Compound, Symmetry, Case, Functional, Remark, Result, experiment
CdI2-type S2Si, -, -, rVV10, -, relative energy vs. the P6322 polymorph -173.3 meV atom⁻¹, -
HfS3, P21/m, -, SCAN0, -, "calculated direct gap Eg,dir 2.897 eV", "HfS3 (monoclinic ZrSe3-type, P21/m): smallest direct gap 2.3 eV (nanostructure, UV-vis-NIR absorption)"
Bi5Hg2Pb, Cm, +1.6% (010) biaxial strain, r²SCAN, -, mean density of states in a window of roughly ±0.2 eV centred on EF 0.458 states/eV per atom, -
Co3Ni2, P4/mmm, -, r²SCAN, -, mean density of states in a window of roughly ±0.2 eV centred on EF 0.753 states/eV per atom; spin polarisation of the electronic states near the Fermi level -62.17 %; polycrystalline shear modulus in the Voigt-Reuss-Hill approximation 91.88 GPa; polycrystalline Young's modulus (Hill) 241.6 GPa; c11 440.3 GPa; c12 57.43 GPa, -
Hf3Si2, P4/mbm, -, PBEsol, doubtful, crystal density 11.18 g/cm³, density 10.92 g/cm³ (U3Si2 type)
Co6Fe2Lu3Ni, R-3m, -, PET-OMat-S (machine-learned potential), without LO-TO splitting, highest phonon wavenumber at q = 0 (without LO–TO splitting) 294 cm-1, -
MgO3Ti, R-3, "ordering with R-3 symmetry, 62% of pairs unlike", HSE06, -, relative energy taking the R-3 atomic ordering with 25% unlike-species pairs as zero 87.68 meV atom⁻¹, -
HfNbSe4, P-3m1, -, r2SCAN+rVV10, -, cell volume per atom 23.6 Å³ per atom, -
AuIn, Pnma, -, rMS-RPBEl, -, mean density of states in a window of roughly ±0.2 eV centred on EF 0.273 states/eV per atom, -
Ni2AgCu5, Pmm2, "-3% uniaxial strain along [100], other dimensions held", EAM (force field), -, E_strain 6.937 meV atom⁻¹; uniaxial stress σ (positive in tension) -6.450 GPa, -
F6PtSr, Fm-3m, +1.5% (001) biaxial strain, LDA, doubtful, reciprocal of the direction-averaged inverse hole effective mass 6.121 m_0, -
AlP2Pt10Ti, I4/mmm, -, LAK, -, mean density of states in a window of roughly ±0.4 eV centred on EF 0.410 states/eV per atom, -
C6H18B3Cl6N3Si3, R3c, -, rVV10, -, ΔEf -0.62 eV per atom, -
GeMn16Pb, C2/m, -, r2SCAN+rVV10, doubtful: it includes the strain energy of another functional's geometry, ΔEf 0.52 eV per atom, -
Ge2Nb2Ti, P4/mbm, constrained to the TiNb2Si2 lattice, MS-B86bl, -, mean density of states in a window of roughly ±0.2 eV centred on EF 0.298 states/eV per atom, -
W, Fm-3m, -, rSCAN, -, mean density of states in a window of roughly ±0.2 eV centred on EF 1.286 states/eV per atom; Fermi velocity averaged over the Fermi surface 4.652 10⁵ m/s, -
Li2Pb2Se3, C2/m, -, optB88-vdW, -, ΔEf -0.91 eV per atom, -
NbO, P4/nmm, -, HSE06, -, calculated energy band gap 0.00 eV, "NbO (Pm-3m): band gap 0 eV (a metal, no gap)"
AuNi2Zn, I4/mmm, -0.75% (001) biaxial strain, r²SCAN, -, lattice constant a 3.808 Å; lattice parameter c 7.081 Å; crystal density 12.28 g/cm³; mean nearest-neighbour distance 2.600 Å; shortest center-to-vertex distance in the Zn coordination polyhedron 2.600 Å; longest center-to-vertex distance in the Zn coordination polyhedron 2.693 Å, -
InVW, P3m1, constrained to the VWAl lattice, r²SCAN, -, mean density of states in a window of roughly ±0.2 eV centred on EF 0.235 states/eV per atom; Fermi velocity averaged over the Fermi surface 5.545 10⁵ m/s, -
BaCaFeS6Sr, P42/mmc, -, SOGGA, -, net magnetic moment μ 0.31 μB per atom, -
HfS3Se3SnZr, Cm, -, PET-OMAD-S+D3(BJ) (machine-learned potential), -, softest optical mode frequency at q = 0 (negative if unstable) 54.09 cm-1, -
CoLaPtSi2, P4/nmm, ↑↓↑↓ spin stacking of (100) planes, r²SCAN, -, mean density of states in a window of roughly ±0.2 eV centred on EF 0.514 states/eV per atom; maximum local spin moment 1.042 μ_B; relative energy (reference: run with ferromagnetic initial moments) 56.38 meV per Co atom, -
dhcp Al, -, +2.25% (0001) biaxial strain, PBEsol, -, cell volume per atom 16.7 Å³ per atom, unstrained Al (Fm-3m): volume 16.41 Å³/atom (diffraction)